1. HfTiAuCu (space group P4mm, #99), (110) slab, 4.6 Å film: r²SCAN E_surf 1.75 J/m2
2. Ba3ZnN2O (space group P4/mmm, #123), (110) slab, 14.4 Å film: HISS E_vac − E_VBM 3.03 eV
3. Sn8Ge4PbSi3 (space group Pm, #6): PET-OMat-S (machine-learned potential) polycrystalline shear wave velocity 2.151 km s⁻¹, Debye temperature derived from elastic moduli 228.2 K
4. C4N2H12Br (space group P2_1/c, #14): MACE-MPA-0 (machine-learned potential) volume per atom 10.5 Å3/atom; vs expt.: volume 9.16 Å³/atom (100 K, diffraction)
5. ordered SrSi0.25Ge0.75 (space group Pmm2, #25): r2SCAN+rVV10 density of states within about 0.4 eV of the Fermi energy 0.360 states/eV per atom
6. wolframite-type InVO4: N12 calculated band-gap energy 1.56 eV
7. Mg2Sc2Pd (space group I4/mmm, #139), (110) slab, 9.2 Å film: optB88-vdW (remark: doubtful: it includes the strain energy of another functional's geometry) E_surf 1.19 J/m2
8. Nb3Au (space group Pm-3n): r2SCAN+D3(BJ)-ATM density of states within about 0.4 eV of the Fermi energy 1.146 states/eV per atom
9. WMoSn (space group I4/mmm, #139): GGA-PBEsol density of states within about 0.4 eV of the Fermi energy 0.404 states/eV per atom
10. SrLa5Ag6 (space group Cmmm, #65): GGA-PBEsol volume per atom 26.7 Å3/atom
11. TaNbNiSi2 (space group Cm, #8): BEEF-vdW volume per atom 14.3 Å3/atom
12. Ti3AgS6 (space group P-31c, #163), Se-on-S substitution, 1 in 24: r2SCAN+SOC (remark: doubtful: it includes the strain energy of another functional's geometry) substitution energy 0.40 eV
13. PtAu (space group Cmmm), (100) surface, 9.7 Å film: LDA work function φ 5.17 eV
14. LiZrNiIn (space group F-43m, #216), neutral Ni antisite on the In site, 32-atom cell: LDA (remark: doubtful: the moment doesn't fit the electron count, so bands are partly filled on this k-mesh) cell spin magnetic moment 0.756 Bohr magnetons, largest atomic spin magnetic moment 0.281 Bohr magnetons
15. Ba2Au4AlGe3 (space group P-4m2, #115), neutral Ba self-interstitial, 30-atom cell: HSE density of states within about 0.4 eV of the Fermi energy 0.362 states/eV per atom
16. Ba4MgZn3Ge4 (space group Imm2): SevenNet-0 (machine-learned potential) polycrystalline shear wave velocity 1.577 km s⁻¹, Debye temperature derived from elastic moduli 171.1 K
17. Zr4C3P (space group R-3m, #166), (11-20) slab, 8.4 Å film: vdW-DF-cx (remark: doubtful: it includes the strain energy of another functional's geometry) E_surf 3.06 J/m2
18. orthorhombic NaBF4, (100) slab, 6.8 Å film: LDA calculated band-gap energy 7.82 eV
19. Ta2Sn3S2Se8 (space group P3m1, #156), neutral vacancy on the Se sublattice (site 3 of 8), 45-atom cell: r2SCAN+D3(BJ) (remark: doubtful: the cells may differ in a second way, such as a distortion that only some of them made, so their differences needn't come from the stated change) density of states within about 0.4 eV of the Fermi energy 0.216 states/eV per atom
20. hexagonal GeSb4Te7, Cd-on-Sb substitution (site 1 of 2), 1 in 16: r2SCAN+SOC (remark: doubtful: it includes the strain energy of another functional's geometry) substitution energy -0.47 eV
21. GaAl2P2Sb (space group Cm, #8), (010) slab, 6.0 Å film: HSE12s+SOC CBM depth below vacuum 4.91 eV
22. ordered CaPd2Ge1.5Si0.5 (space group C222, #21): r2SCAN+SOC density of states within about 0.4 eV of the Fermi energy 0.430 states/eV per atom
23. rock-salt SnTe (space group Fm-3m, #225), Ti-on-Sn substitution, 1 in 16: r2SCAN+rVV10 substitution energy -0.11 eV
24. Mg2Ta2Ir3 (space group R-3m), Ag substituting for Ir (11-fold site), 1 in 12: r²SCAN substitution energy 2.71 eV
25. ScRu6P4 (space group P-6m2, #187), neutral vacancy on the Ru sublattice (4-fold site), 33-atom cell, from the pure elements: MACE-MPA-0 (machine-learned potential) formation enthalpy 1.22 eV
26. ordered In0.625Ga0.375Te (space group I4/mmm, #139), neutral Ga antisite on the Te site (next to 1 Ga and 5 In), 32-atom cell, from the pure elements: HSE (remark: doubtful: it includes the strain energy of another functional's geometry) formation enthalpy 1.04 eV
27. Nb2Sn (space group I4/mmm, #139), neutral vacancy on the Nb sublattice, 27-atom cell: OFR2 density of states within about 0.4 eV of the Fermi energy 0.602 states/eV per atom
28. Ga4Al3As7 (space group R3, #146), neutral vacancy on the Ga sublattice (site 1 of 2), 56-atom cell: rSCAN calculated widest band gap in the vicinity of the Fermi level 1.470 eV, calculated gap between the highest occupied and lowest unoccupied levels 0.000 eV
29. Y6PAs5 (space group C2/m, #12), neutral vacancy on the As sublattice (site 3 of 3), 36-atom cell, from the pure elements: LDA (remark: doubtful: it includes the strain energy of another functional's geometry) formation enthalpy 3.53 eV
30. Co4ZnSi3 (space group R3), neutral Zn-on-Co antisite (next to 6 Co, 5 Si and 2 Zn), 32-atom cell: LDA density of states within about 0.4 eV of the Fermi energy 0.696 states/eV per atom, cell spin magnetic moment 0.021 Bohr magnetons, largest atomic spin magnetic moment 0.002 Bohr magnetons
31. Y5Rh2Pd (space group Fmmm, #69), neutral vacancy on the Pd sublattice, 32-atom cell: GGA-PBEsol (remark: doubtful: it relaxed to a cell whose proportions differ from the given one's by over 8%) density of states within about 0.4 eV of the Fermi energy 0.900 states/eV per atom
32. ScSb3Se4Te2 (space group Pm, #6): HSE06+D3 volume per atom 28.2 Å3/atom